DFT results

Compound; Space group; Method; Result; expt.
BaN2; P42/mnm; r²SCAN+D3, for the best-conducting or the mean polarisation; Epl of the lowest plasmon mode (best-conducting or average polarization) 2.33 eV; -
Rb2GeS3; C2/m; rev-vdW-DF2; volume 30.2 A^3/atom; volume 30.40 Å³/atom (296 K, diffraction)
Li2CaTeI2; I4/mmm; r²SCAN+rVV10; total magnetic moment per atom 0.00 μB/atom; -
Li2ZnGa; P6_3/mmc; r²SCAN+rVV10; volume 16.6 A^3/atom; -